First-principles data

Ti4MoC2N3 [R3m] by r2SCAN → formation energy -1.35 eV per atom
SrNbO3 [P4/mbm] by PBEsol → volume 12.9 Å³ per atom; vs measured: SrNbO3 (Pnma): volume = 13.07 Å³/atom (diffraction)
CoFe [P21/m] by TPSS → density of states within about 0.2 eV of the Fermi level 0.716 states/eV per atom, mean Fermi velocity 3.862 10⁵ m/s, spin polarisation near the Fermi level -61.21 %, largest spin moment on one atom 2.683 μB; vs measured: CoFe (ordered CsCl type, Pm-3m): ordered moment = 3.05 μB (for Fe, approximate)
Cu2InAlO4 [C2/m] by PBEsol → volume 11.7 Å³ per atom
ZnCd5Te6 [P31m] by r2SCAN → electron effective mass 0.10 electron masses
Pb2Mo3C3Sn2 [P3m1] by WC → density of states within about 0.2 eV of the Fermi level 0.501 states/eV per atom
B31 NiSi, [010], [100] shear strain component = +4.5% by LDA → density of states within about 0.2 eV of the Fermi level 0.256 states/eV per atom, energy relative to the unstrained cell 10.75 meV/atom, shear stress 6.600 GPa
Ge4S2SeTe [Pm], (001) plane strained biaxially by +2%, remaining dimensions unchanged by GW (G0W0@PBE) → theoretical band gap 1.13 eV
InAl2AsBi2 [Cm] by PBEsol → density 6.041 g/cm³, mean distance to the nearest neighbour 2.598 Å, lattice constant a 14.62 Å, lattice constant b 4.401 Å, lattice constant c 6.233 Å, β of the conventional cell 114.9 °
CaHfH6 [C2/m] by LDA → volume 7.4 Å³ per atom
4H-SiC [P63mc], +2% biaxial strain in the (0001) plane, other dimensions held by LDA → hole mass (harmonic mean over directions) 0.533 m_e, energy relative to the unstrained cell 15.31 meV/atom, mean in-plane stress, positive in tension 11.64 GPa; vs measured: unstrained SiC (4H, P63mc): hole mass = 1 m_e (density-of-states)
InScPI [P-6m2], on the lattice of InScAsI by PBE (remark: doubtful) → density of states within about 0.2 eV of the Fermi level 0.305 states/eV per atom